Computed values

PtSeTe, sheet, bilayer, 180° twist, Te on top of Te / LDA (VWN) / calculated band-gap energy: 0.00 eV
ordered MgTe0.5Se0.5 (space group P4/mmm), 1/1 SL / PBE+D2 / calculated band-gap energy: 0.73 eV
stannic sulfide, sheet, bilayer, parallel stacking, S over Sn / optB88-vdW / calculated band-gap energy: 1.24 eV
CsSnClBr2 (space group Pmmm) / HSE06@PBE / calculated band-gap energy: 2.37 eV [experimental value: CsSnClBr2 (alloy, Pm-3m): band gap 2.1 eV (diffuse reflectance)]
cubic strontium zirconium oxide / PBE0+D3(BJ) / calculated band-gap energy: 5.65 eV
cubic perovskite AlLaO3 / GW (G0W0 from PBEsol) / calculated band-gap energy: 4.84 eV [experimental value: AlLaO3 (phase not stated): band gap 5.8 eV]
Cs2IBr (space group P4/mmm), 1 + 1 superlattice / DFT (PBEsol) / calculated band-gap energy: 3.89 eV
KGeSb (space group P63mc) / TPSS / calculated band-gap energy: 0.40 eV
ZrPdSn (space group F-43m) / TASK / calculated band-gap energy: 0.66 eV
PbHgTe2, sheet / hybrid DFT (HSE06) / calculated band-gap energy: 1.17 eV
RuIr (space group P4/mmm), 3/3 SL / DFT (PBE) / calculated band-gap energy: 0.00 eV
cadmium difluoride, sheet, bilayer, one layer rotated by 180°, F directly above Cd / DFT (LDA) / calculated band-gap energy: 2.97 eV
anatase hafnium dioxide / DFT (PBE) (remark: doubtful) / calculated band-gap energy: 4.44 eV [experimental value: HfO2 (phase not stated): band gap 5.65 eV (300 K)]
ordered AlSe0.5S0.5, sheet, parallel-stacked bilayer with Se in the hollow position / PBE+D3(BJ) / calculated band-gap energy: 1.71 eV
SbGaSe2S, sheet, bilayer, parallel stacking, Se over S / DFT (LDA) / calculated band-gap energy: 0.40 eV
zinc aluminum sulfide, sheet / hybrid DFT (HSE06) / calculated band-gap energy: 0.00 eV
ordered Al0.5Ga0.5N (space group P3m1), 1/1 SL / GW (G0W0 from PBE) / calculated band-gap energy: 4.31 eV
ZnCdC2O6 (space group R-3), 1 + 1 superlattice / HSE06@PBE / calculated band-gap energy: 5.28 eV
yttrium orthoscandate (space group P-3m1), 2/2 SL / DFT (PBEsol) / calculated band-gap energy: 3.55 eV [experimental value: YScO3 (amorphous): band gap 6.0 eV (film)]
InAlAsBi (space group Pmm2) / DFT (PBE) / calculated band-gap energy: 0.00 eV
ScYInGaN4 (space group R3m), 1/1 SL / r2SCANh / calculated band-gap energy: 2.05 eV
Al2AsP (space group P-4m2) / PBE+D3 / calculated band-gap energy: 1.48 eV
MnNi3Zn4 (space group P4/mmm) / WC / calculated band-gap energy: 0.00 eV
ordered InSb0.75P0.25 (space group P-43m) / hybrid DFT (HSE06) / calculated band-gap energy: 0.29 eV
ordered Mg0.25Cd0.5Zn0.25Te (space group Cm) / hybrid DFT (HSE06) / calculated band-gap energy: 1.82 eV
H2CaCdO2Cl2 (space group P3m1), 3 + 3 superlattice / HSE06@PBE / calculated band-gap energy: 4.08 eV
ordered W0.5Mo0.5SeTe (space group P3m1) / HSE06@PBE / calculated band-gap energy: 0.98 eV
In2Te3, sheet / PBEsol+D3 / calculated band-gap energy: 0.00 eV
ordered Sn0.5Ge0.5S1.5Se0.5 (space group P3m1), 1/1 SL / r2SCAN+D3(BJ) / calculated band-gap energy: 0.00 eV
NbW (space group P4/nmm), 2/2 SL / r2SCAN+D3(BJ)-ATM / calculated band-gap energy: 0.00 eV
ordered Hf0.5Ti0.5Si0.5Ge0.5 (space group Pmma), 2/2 SL / DFT (PBEsol) / calculated band-gap energy: 0.00 eV
ScNb (space group P-6m2), 1/1 SL / RPBE / calculated band-gap energy: 0.00 eV